| crystal | symmetry | case | functional | remark | highest phonon wavenumber at q = 0 (without LO–TO splitting) [cm^-1] | experiment |
|---|---|---|---|---|---|---|
| In3Ga2Al2As7 | R3m | - | r2SCAN | without LO-TO splitting | 374 | - |
| AuBiO2 | C2/m | - | r2SCAN | without LO-TO splitting | 654 | - |
| Sn6S5Se | C2/m | - | SevenNet-l3i5 (machine-learned potential) | without LO-TO splitting | 201 | - |
| ScAlPAs | R3m | +1% biaxial strain parallel to (11-20) | PBEsol | without LO-TO splitting | 409 | - |
| GaAl4Sb5 | I-4 | - | MACE-MPA-0 (machine-learned potential) | without LO-TO splitting | 281 | - |
| NbOsBi | F-43m | - | PET-OMat-S (machine-learned potential) | without LO-TO splitting | 173 | - |
| BaCo2F6 | P-31m | +2.4% strain applied along the [11-20] axis | r2SCAN | without LO-TO splitting | 448 | - |
| Nb4RuAlC2 | P-6m2 | - | PET-OMat-S (machine-learned potential) | without LO-TO splitting | 628 | - |
| Sc2HfN | Immm | +1.2% biaxial strain parallel to (001) | r2SCAN | without LO-TO splitting | 496 | - |
| Li2O | Fm-3m | [001]–[110] shear strain: +2.25% | r2SCAN | without LO-TO splitting | 549 | unstrained Li2O (antifluorite, Fm-3m): highest zone-centre phonon 520 cm⁻¹ (powder, Raman spectroscopy) |
| Al4NP2Sb | P-4m2 | +1.6% biaxial strain parallel to (110) | MACE-MPA-0 (machine-learned potential) | without LO-TO splitting | 489 | - |
| KInS3 | Cmc21 | - | PET-OMAD-S (machine-learned potential) | without LO-TO splitting | 429 | - |